At the DFT (PBEsol) level, In4NAs3 (P3m1) shows an elastic Debye temperature of 229.9 K.
According to GW (G₀W₀@HSE06), beta-acetonitrile (C2H3N) (Cmc21) has a theoretical smallest direct gap of 11.38 eV.
According to HSE06 hybrid DFT, Mg6Pd2AlGa (Pmm2, no. 25) (-1% [010] uniaxial strain) has a theoretical band gap of 0.00 eV.
At the DFT-LDA level, Ca2CdO3 (P-3m1) (on the lattice of Ca2MgO3) shows a theoretical smallest direct gap of 3.187 eV.
At the rVV10 level, xenon (Xe) (Fm-3m, no. 225) (initially FCC) shows a volume of 54.3 Å³ per atom.
According to vdW-DF-C09, Au5BiS4 (P-1, no. 2) has a theoretical band gap of 0.00 eV.
According to DFT (PBEsol), Hf2Mo2C3 (R-3m) has a theoretical band gap of 0.00 eV.
According to DFT (PBEsol), ZrSe (P-62m, no. 189) has an elastic constant C33 of 192.6 GPa, an elastic constant C44 of 66.42 GPa, a Poisson's ratio (Hill average) of 0.336, a longitudinal speed of sound in a polycrystal of 5.010 km/s, a transverse speed of sound in a polycrystal of 2.489 km/s and an elastic Debye temperature of 296.8 K.
According to HSE06 hybrid DFT, Mg2PtPd3 (Cmmm, no. 65) has a theoretical band gap of 0.00 eV.
According to optB86b-vdW, Sr2PtLi (R3m, no. 160) (at the lattice parameters of Sr2PtZn) has a density of states within about 0.2 eV of the Fermi level of 0.647 states/eV per atom.
According to PET-MAD-S 1.6 (machine-learned potential), V6AgAu (Pm-3, no. 200) has a bulk modulus of 173 GPa.
According to PET-MAD-S 1.6 (machine-learned potential), Hf2TaB6 (P6/mmm, no. 191) has an energy of formation of -0.98 eV per atom.
According to HSE06 hybrid DFT, BaSr2Cd3O6 (C2) has a theoretical smallest direct gap of 2.846 eV.
According to AM05, silicon diselenide (SiSe2) (Fd-3m, no. 227) has a volume of 49.6 Å³ per atom. As measured, SiSe2 (Ibam) has a volume of 28.25 Å³/atom (diffraction).
At the rev-vdW-DF2 level, W2VSe4Te2 (P3m1) shows a volume of 22.6 Å³ per atom.
At the MS-PBEl level, Sc4BiSe3 (P2/c, no. 13) (remark: doubtful: it includes the strain energy of another functional's geometry) shows an energy of formation of -1.35 eV per atom.
According to r2SCAN+D3(BJ), C13H10N4O5 (C2) (-1.5% biaxial strain in the (010) plane) (remark: doubtful) has a mean electron mass of 3.76 electron masses.
According to MS-B86bl, FeNi5 (P-62m, no. 189) (at the lattice parameters of PdNi5) has a net moment of 1.06 μB per atom.
At the HSE06 hybrid DFT level, MgTa2S4 (Imm2, no. 44) shows a theoretical smallest direct gap of 0.903 eV.
At the v2-sregTM level, Mo6SnPb (Pm-3) shows a density of states within about 0.2 eV of the Fermi level of 0.585 states/eV per atom.
According to HSE06+BSE, C2H6Hg (P21/c, no. 14) has a binding energy of the lowest direct exciton of 1.314 eV, an energy of the lowest bright exciton of 4.531 eV and a refractive index at 589 nm with excitons of 1.900.
According to DFT-LDA, MoSSe (Cm) has a theoretical smallest direct gap of 1.372 eV.
According to DD-RSH-CAM, beta-lead(II) oxide ((100) in-plane biaxial strain of +2.4%) has a theoretical band gap of 3.33 eV. In experiments on unstrained PbO (massicot, Pbcm), the band gap is 2.8 eV.
At the MACE-MPA-0 (machine-learned potential) level, Pd3P2O8 (P-1) shows a shear modulus (Hill average) of 22.45 GPa, a Young's modulus (Hill average) of 57.43 GPa, a Poisson's ratio (Hill average) of 0.279, a longitudinal speed of sound in a polycrystal of 4.065 km/s, a transverse speed of sound in a polycrystal of 2.250 km/s and an elastic Debye temperature of 304.9 K.
At the PET-OMat-S (machine-learned potential) level, Ni2Cu2InBi (P-6m2, no. 187) (remark: without LO-TO splitting) shows a top optical phonon of 194 cm⁻¹.
According to MACE-MPA-0 (machine-learned potential), VTi2C2 (P63/mmc, no. 194) has an energy of formation of -0.57 eV per atom.
According to r2SCAN meta-GGA, Sc2Pb3Ge (Pm, no. 6) has a volume of 24.1 Å³ per atom.
According to HSE06+D3, carbon dioxide (CO2) (R-3c, no. 167) (P = 2 GPa) has a lattice constant a of 9.537 Å, a lattice constant c of 11.77 Å, a density of 1.891 g/cm³, a mean distance to the nearest neighbour of 1.161 Å, a shortest distance from C to its first shell of neighbours of 1.161 Å and a longest distance from C to its first shell of neighbours of 1.161 Å. In experiments on CO2 (solid, Pa-3) at ambient pressure, the density is 1.565 g/cm³ (193 K).
According to MS-PBEl, tetramanganese nitride (Mn4N) (Pm-3m, no. 221) has a density of states within about 0.2 eV of the Fermi level of 0.974 states/eV per atom, a spin polarisation near the Fermi level of -33.96 % and a largest spin moment on one atom of 3.822 μB. Experiment gives it an ordered moment of 3.8 μB (for Mn, 1a site).
According to r2SCAN meta-GGA, Cd5Zn2Te7 (R3m, no. 160) has a hole mass (harmonic mean over directions) of 0.222 m_e.
At the r2SCAN meta-GGA level, HfZr7B4N4 (Cm, no. 8) shows an energy of formation of -1.39 eV per atom.
At the HSE06+D3(BJ) level, C4H4Cl2HgN2 (C2/c) shows a volume of 13.0 Å³ per atom.